According to r2SCAN meta-GGA, K₂SrI₄ in No. 12 has a total (electronic + ionic) dielectric constant of 5.6.
According to DFT (PBEsol), V₆CuAu in No. 200 has a DOS spin polarization near E_F of 10.30 %, a G_H of 81.11 GPa, a Hill-averaged Young's modulus of 214.8 GPa, a C11 of 366.4 GPa, a C12 of 121.8 GPa and a C44 of 61.25 GPa.
According to MACE-MPA-0 (machine-learned potential), In₃NAsSb in No. 156 has a formation energy from the elements of 0.15 eV/atom.
According to HSE06 hybrid DFT, RuSn in No. 221 (on the lattice of RuAl) has a calculated band gap of 0.00 eV.
According to PET-OMAD-S (machine-learned potential), Ta₂GaGe in No. 160 has a formation energy from the elements of -0.13 eV/atom.
According to BEEF-vdW, TiNb in No. 227 has a frequency of the lowest Γ-point optical mode (negative values denote imaginary frequencies) of 106.0 cm⁻¹.
At the r2SCAN meta-GGA level, τ-MnAl in No. 123 (+1% uniaxial strain along [100]) shows a frequency of the lowest Γ-point optical mode (negative values denote imaginary frequencies) of 280.1 cm⁻¹.
At the WC level, Ag₅Al in No. 123 (at 6 GPa) shows a calculated band gap of 0.00 eV.
According to r2SCAN meta-GGA, NiAs-type TiSe (+2% biaxial strain in the (11-20) plane) (remark: without LO-TO splitting) has a maximum zone-center phonon frequency (no LO-TO splitting) of 251 cm⁻¹.
According to r2SCAN+rVV10, SnSb₂Te₄ in No. 166 (-1.2% biaxial strain in the (0001) plane) has a volume per atom of 32.3 Å^3/atom. Experiment gives unstrained SnSb2Te4 (R-3m) a volume of 31.94 Å³/atom (diffraction).
According to rVV10, PdAlF6 in C2/m has a formation energy from the elements of -2.38 eV/atom.
At the DFT (PBEsol) level, HfTi₃O₈ in No. 10 shows a calculated E_g (direct) of 2.044 eV.
At the DFT (PBEsol) level, Ti₄As₄Te₃Se in No. 5 (remark: doubtful: it relaxed to a cell whose proportions differ from the given one's by over 8%) shows a volume per atom of 19.0 Å^3/atom.
According to DFT (PBEsol), ilmenite-type ZnSnO₃ in No. 148 (+3.6% uniaxial strain along [0001]) has a strain energy E_s of 7.681 meV per atom and a uniaxial normal stress (compression negative) of 6.038 GPa.
According to r2SCAN meta-GGA, MgCd₂BeSSe₃ in No. 6 has a m_e* of 0.18 m₀.
At the DFT-LDA level, Sc3SeTe2 in Immm (remark: without LO-TO splitting) shows a maximum zone-center phonon frequency (no LO-TO splitting) of 285 cm⁻¹.